Formula; Space group; Case; Functional; Remark; Result; lab value
LuAlO3; C2/m, #12; -; r2SCAN+rVV10; -; calculated Eg^dir 4.825 eV; -
Mo2SSe3; P-3m1, #164; ordered, space group P-3m1, 5% unlike pairs; PET-OMat-S+D3(BJ) (machine-learned potential); -; formation energy per atom -0.76 eV per atom; -
TaS2; -; 2D sheet; PET-OMat-S (machine-learned potential); -; in-plane ⟨Y2D⟩ 87.49 N/m; -
Al2SeS; R3m, #160; ε_biax = +2.4% in the (0001) plane, all other strains zero; PBE+D4; -; electron effective mass 0.48 m_0; -
Si3P4; P63/m, #176; -; GGA-PBE; -; cell volume per atom 21.9 Å3/atom; -
NiPdSi2; P21, #4; -; optB86b-vdW; -; DOS at EF 0.252 states/eV per atom; -
wurtzite InP; -; -; GW (G0W0 from PBE); -; calculated band-gap energy 0.96 eV; InP (P63mc): band gap 1.42 eV (nanostructure, 300 K, photoluminescence)
LiScF4; R-3m, #166; -; SevenNet-l3i5 (machine-learned potential); -; bulk modulus B0 62 GPa; -
EuPt2Bi2; P4/nmm, #129; -; PBE+U; -; magnetic moment 0.00 μ_B/atom; -
3R-NbS2; R3m, #160; -; DFT-LDA; -; "mean density of states in a window of roughly ±0.2 eV centred on EF 0.838 states/eV per atom; Fermi-surface average of vF 2.639 10⁵ m/s"; -
SnGeSi5C5; Cm, #8; ε_biax = +2% in the (001) plane, all other strains zero; GGA-PBEsol; -; "mean density of states in a window of roughly ±0.4 eV centred on EF 0.162 states/eV per atom; energy relative to the unstrained structure 8.566 meV per atom; average of the two in-plane principal stresses (tension taken as positive) 3.914 GPa"; -
GaB2Sb3; P3m1, #156; -; GGA-PBE; -; "theoretical density 5.808 g/cm3; mean nearest-neighbour (NN) spacing 2.344 angstrom; a-axis lattice constant 3.918 angstrom; unit-cell parameter c 9.821 angstrom; mean B-site bond distance (CN = 4) 2.351 angstrom"; -
TaNbN2; Imm2, #44; -; DFT-LDA; doubtful; static dielectric constant 25.2; -
Ru3Si2; P-6m2; -; DFT-LDA; -; mean density of states in a window of roughly ±0.2 eV centred on EF 0.992 states/eV per atom; -
WMo3Se8; P-6m2; +1.5% biaxial strain in the (0001) plane; rev-vdW-DF2; -; out-of-plane strain ε⊥ for the (0001) orientation -0.684 %; -
Heusler Ni2MnGe; Fm-3m; -; GGA-PBE; -; "a-axis lattice constant 5.807 angstrom; theoretical density 8.309 g/cm3; mean nearest-neighbour (NN) spacing 2.514 angstrom"; a = 5.822 Å (L2_1 Heusler, cubic, 300 K, x-ray diffraction)